Hg1 S1 (P6$_{3}$mc), initially P63mc, polymorph 1
functional: Stillinger-Weber (force field)
volume: 25.1 Å³/atom
experiment: Hg1 S1 (F-43m): volume 25.05 Å³/atom (diffraction)

Mg1 O3 Zn2 (Cmc2$_{1}$), 33% unlike-species pairs, Cmc21 ordering
functional: rigid-ion Morse (force field)
volume: 11.8 Å³/atom

TiVO3 (R-3)
functional: PBE
volume: 10.4 Å³/atom

AlB2N3 (R32)
functional: rVV10
volume: 10.5 Å³/atom

ordered Sn$_{0.25}$Ge$_{0.75}$ (Cm)
functional: PBEsol
volume: 25.6 Å³/atom

NiAs-type SnCu, uniaxial strain ε = -3% along [0001]
functional: PET-OMat-S (machine-learned potential)
volume: 19.2 Å³/atom
experiment: unstrained SnCu (P63/mmc): volume 19.33 Å³/atom (diffraction)

Bi1 K2 Nb1 O6 (Pmm2)
functional: MACE-MPA-0 (machine-learned potential)
volume: 14.7 Å³/atom

Cs1 Gd1 Mn1 Se3 (Cmcm)
functional: PBE+U
volume: 32.2 Å³/atom
experiment: volume 30.98 Å³/atom (153 K, diffraction)

Au1 Co4 In3 (P$\bar{6}$m2), at p = 5 GPa
functional: PBEsol
volume: 15.5 Å³/atom

HfTiSiGe (Pm)
functional: PBEsol
volume: 16.2 Å³/atom

PbFCl-type ZrOS, uniaxial strain ε = -1% along [110]
functional: PBEsol
volume: 13.4 Å³/atom
experiment: unstrained ZrOS (P213): volume 15.40 Å³/atom (diffraction)

cubic perovskite KCdF$_{3}$
functional: PBEsol
volume: 16.9 Å³/atom
experiment: KCdF3 (Pnma): volume 16.13 Å³/atom (diffraction)

Mg5Zn2O7 (C2/m)
functional: PBEsol
volume: 9.5 Å³/atom

ordered Zr$_{0.5}$Ti$_{0.5}$Ge (Pmmn)
functional: MACE-MPA-0 (machine-learned potential)
volume: 17.7 Å³/atom

calcite-type ScBO$_{3}$
functional: PBEsol
volume: 10.0 Å³/atom
experiment: volume 9.93 Å³/atom (diffraction)

Au3 Ni5 (I4/mmm), (110) biaxial strain, ε = -2%
functional: SevenNet-0 (machine-learned potential)
volume: 13.6 Å³/atom